DFT results

V3C2 (No. 63) by DFT-r2SCAN → minimum optical phonon frequency ω_min at the Γ point (imaginary modes negative) 188.9 cm^-1
Nb3SbC (No. 63) by PET-OMat-S (machine-learned potential) → ΔE_f -0.38 eV atom⁻¹
Ag7Cr (No. 139) by DFT-PBEsol (remark: not the ground state) → net magnetization 0.00 μ_B/atom
TlLa2NaSe4 (No. 10) by DFT-r2SCAN → calculated E_gap 1.79 eV
Al3Sc2SiGe (No. 2), +1.5% (001) biaxial strain by PET-OMat-S (machine-learned potential) → mean atomic volume 17.9 Å³/atom
MoCr2Te6 (No. 12), at the lattice parameters of V2MoTe6 by r2SCAN+rVV10 (remark: doubtful) → density of states N(E) averaged over approximately E_F ± 0.2 eV 0.433 states/eV per atom, spin polarization P close to the Fermi level -18.92 %, largest local magnetic moment (spin contribution) 2.870 μB
Al8N2AsP3Sb2 (No. 5) by LMBJ → orientationally averaged effective hole mass (harmonic average) 1.074 mₑ
W3NbSe7Te (No. 156) by HSE06+D3(BJ) → ΔE_f -0.63 eV atom⁻¹
TaCd2N3 (No. 12), ε_[100] = +0.8%, uniaxial by DFT-HSE06 → unit cell dimension a 5.667 Å, b 9.732 Å, unit-cell parameter c 5.807 Å, calculated density 9.878 g/cc, mean nearest-neighbor separation 2.174 Å, shortest N–X distance (X in the first shell) 2.071 Å
RhIrBaO6 (No. 162) by DFT (LDA) → net magnetization 0.00 μ_B/atom
SnIn2SrO6 (No. 148) by DSH → calculated E_gap 5.33 eV
lead hafnium oxide (No. 161) by DFT-PBEsol → median of the optical transition energies 6.282 eV
C10H8BrN3O2 (No. 11) by DFT-r2SCAN (remark: doubtful) → average electron effective mass 8.76 mₑ
ordered GeSe0.5Te0.5 (No. 8) by DFT-HSE06 → calculated lowest direct bandgap 1.259 eV, orientationally averaged effective hole mass (harmonic average) 0.438 mₑ, median of the optical transition energies 3.233 eV
K2CsI3 (No. 164) by vdW-DF-cx → elastic stiffness c33 15.33 GPa, elastic stiffness c44 10.67 GPa, ν (Hill average) 0.296, longitudinal sound velocity v_l (polycrystalline) 2.349 km/s, S-wave velocity of the polycrystalline material 1.264 km/s, θ_D from the mean sound velocity 115.8 K
TiScNO2 (No. 74) by DFT-HSE06 → calculated lowest direct bandgap 0.923 eV, median of the optical transition energies 5.998 eV
K2CdSiTe4 (I-42m), +3% biaxial strain in the (110) plane by DFT-HSE06 → calculated lowest direct bandgap 1.982 eV, elastic strain energy 7.598 meV/atom, average in-plane stress (tensile positive) 1.146 GPa
β-manganese(IV) oxide (No. 136), +0.75% (001) biaxial strain by TASK → net magnetization 0.00 μ_B/atom
Pt2CoFe (No. 123) by DFT-PBEsol → m_L (most magnetic element) 0.065 μB
Mg2TaTi3C2 (No. 156) by SCAN (remark: doubtful: it includes the strain energy of another functional's geometry) → ΔE_f -0.50 eV atom⁻¹
Hg2Cs2Br2I3Cl (No. 6), ε_[001] = +0.8%, uniaxial by DFT-r2SCAN (remark: doubtful) → orientationally averaged effective hole mass (harmonic average) 1.997 mₑ
YLaO2Te (No. 107), -2.4% (001) biaxial strain by DFT-HSE06 → strain component in the direction normal to (001) 1.591 %
GaNiNb6 (No. 200) by DFT-r2SCAN → density of states N(E) averaged over approximately E_F ± 0.2 eV 1.366 states/eV per atom
K2NiF4-type C2S (No. 139) by rigid-ion Morse (force field) → mean atomic volume 11.0 Å³/atom [expt.: Ca2SiO4 (P21/c): volume 12.32 Å³/atom (diffraction)]